How well do first-principles methods describe C2H3N (Cmc21)?

Highest zone-center phonon (calculated without LO-TO splitting)
- expt.: 2996 cm⁻¹ (81 K, infrared transmission)
- calculated, r²SCAN+rVV10: 3106 cm⁻¹

Volume
- expt.: 10.74 Å³/atom (206 K, diffraction)
- calculated, r²SCAN+rVV10: 9.38 Å³/atom